Task: estimate the r2SCAN meta-GGA result for monoclinic MgMn$_6$GaGe$_5$ [Cm].
Answer: C$_{46}$ -1.1 GPa

Q: What does r2SCAN meta-GGA give for Ruddlesden–Popper Li$_2$SrNb$_2$O$_7$ [Cmcm]?
A: The C$_{11}$ is 131 GPa, the C$_{12}$ is 70.4 GPa, the C$_{13}$ is 67.3 GPa, the C$_{22}$ is 281 GPa, the C$_{23}$ is 106 GPa and the C$_{33}$ is 277 GPa.

Q: What does r2SCAN meta-GGA give for orthorhombic ScSn$_3$ [Cmcm]?
A: The C$_{11}$ is 107 GPa, the C$_{12}$ is 37.1 GPa, the C$_{13}$ is 54.2 GPa, the C$_{22}$ is 108 GPa, the C$_{23}$ is 37.7 GPa and the C$_{33}$ is 114 GPa.

Task: estimate the r2SCAN meta-GGA result for rock-salt ZrC [Fm$\bar{3}$m].
Answer: C$_{11}$ 473 GPa, C$_{12}$ 109 GPa and C$_{44}$ 165 GPa
Experimentally, it has a C11 of 472 GPa (cubic, single crystal, 298 K), a C12 of 98.7 GPa (cubic, single crystal, 298 K) and a C44 of 160 GPa (roughly, at room temperature, from phonon dispersion curves).

Q: What does r2SCAN meta-GGA give for monoclinic V$_4$Ga$_3$Al$_2$ [C2/m]?
A: The C$_{46}$ is -8.0 GPa.

Q: What does r2SCAN meta-GGA give for tetragonal SrCuAl$_2$Si [I4mm]?
A: The C$_{11}$ is 139 GPa, the C$_{12}$ is 51.3 GPa, the C$_{13}$ is 43.9 GPa, the C$_{33}$ is 143 GPa, the C$_{44}$ is 71.3 GPa and the C$_{66}$ is 63.3 GPa.

Task: estimate the r2SCAN meta-GGA result for HoZn2 [Imma].
Answer: C$_{44}$ 44.4 GPa, C$_{55}$ 60.6 GPa and C$_{66}$ 42.9 GPa

Task: estimate the r2SCAN meta-GGA result for Pt6AuGa [P4/mmm].
Answer: C$_{11}$ 272 GPa, C$_{12}$ 234 GPa, C$_{13}$ 211 GPa, C$_{33}$ 293 GPa, C$_{44}$ 49.2 GPa and C$_{66}$ 78.2 GPa